First-principles data

ordered Mg0.6Zn0.2Cd0.2 in Imm2, no. 44, at 1 gigapascals; r2SCAN meta-GGA; volume: 20.4 Å³ per atom
ordered InP0.2As0.8 in I-4m2, no. 119, (001) biaxial strain, ε = -1.2%; GFN1-xTB (tight binding); volume: 27.6 Å³ per atom
Rb2SiH6 in Fm-3m, no. 225; DFT-LDA; volume: 13.3 Å³ per atom
CaSn2 in P-3m1, no. 164, uniaxial strain ∥ [11-20]: +3%; optPBE-vdW; volume: 31.2 Å³ per atom
ordered Cd0.5Zn0.5Se in I-42d, no. 122; DFT (PBEsol); volume: 25.0 Å³ per atom
Li3NbO4 in I4/mmm, at 9 GPa; HSE06 hybrid DFT; volume: 8.3 Å³ per atom [measured: Li3NbO4 (C2/m) at ambient pressure: volume = 9.48 Å³/atom (300 K, diffraction)]
CdB2 in P6/mmm, no. 191; HSE06 hybrid DFT; volume: 11.0 Å³ per atom
Cd3PBrI2 in Pm, no. 6, uniaxial strain ∥ [010]: +1.5%; CHGNet 0.3.0 (machine-learned potential); volume: 37.5 Å³ per atom
MoSi2-type Au2Al, (001) biaxial strain, ε = +1%; PBEsol+SOC; volume: 16.2 Å³ per atom
Lu2ZrIn in P4/mmm, no. 123; DFT (PBEsol); volume: 24.4 Å³ per atom
NbAu2 in P6/mmm, no. 191; DFT (PBEsol); volume: 16.8 Å³ per atom [measured: volume = 16.69 Å³/atom (diffraction)]
In3NPSb in Cm, no. 8; DFT (PBEsol); volume: 24.4 Å³ per atom
Mg5Co in P4/mmm; r2SCAN meta-GGA; volume: 19.0 Å³ per atom
Be2Hg4TeSe5 in Cm, no. 8, (001) biaxial strain, ε = -3%; DFT (PBEsol); volume: 23.9 Å³ per atom
Ni2AgAl3 in P2/m, no. 10; r2SCAN meta-GGA; volume: 13.1 Å³ per atom
NdNi4In in F-43m, no. 216; MACE-MPA-0 (machine-learned potential); volume: 15.3 Å³ per atom
BaAgPO4 in I-4, no. 82; r2SCAN meta-GGA; volume: 18.9 Å³ per atom
InBrI2 in Cm, no. 8; rVV10; volume: 40.5 Å³ per atom
RuRh3 in Pmmm; DFT (PBEsol); volume: 13.4 Å³ per atom
Ba2Mg3O5 in Immm, no. 71; SevenNet-0 (machine-learned potential); volume: 14.8 Å³ per atom
V6IrGe in Pm-3, no. 200; DFT (PBEsol); volume: 13.1 Å³ per atom
Ca2YGa3 in P4/mmm; PET-MAD-S 1.6 (machine-learned potential); volume: 23.7 Å³ per atom
Ag2Zn2TeO6 in C2/m, no. 12, at 4 gigapascals; r2SCAN meta-GGA; volume: 12.9 Å³ per atom
Sr2SH2 in I4/mmm, no. 139; r2SCAN meta-GGA; volume: 19.0 Å³ per atom
Al3AsSb2 in I-4m2, no. 119, uniaxial strain ∥ [001]: -1.5%; PBEsol+D3(BJ); volume: 26.1 Å³ per atom
ordered Mg0.5Zn0.5O in Pmmn, no. 59, (100) biaxial strain, ε = +1.5%; DFT (PBEsol); volume: 9.7 Å³ per atom
Hf2SnS4Se2 in Cm, no. 8; HSE06+D3(BJ); volume: 22.6 Å³ per atom
YAgAl in P-6m2, no. 187; DFT (PBEsol); volume: 20.9 Å³ per atom
AgIn2SbTe2 in I-4m2, no. 119; rVV10; volume: 35.9 Å³ per atom
HfWS2Te2 in P3m1, no. 156; optPBE-vdW; volume: 25.2 Å³ per atom
LuCuSn in P63mc, no. 186; DFT (PBEsol); volume: 19.8 Å³ per atom
CuTiP2 in P4/nmm, no. 129; DFT-LDA; volume: 13.0 Å³ per atom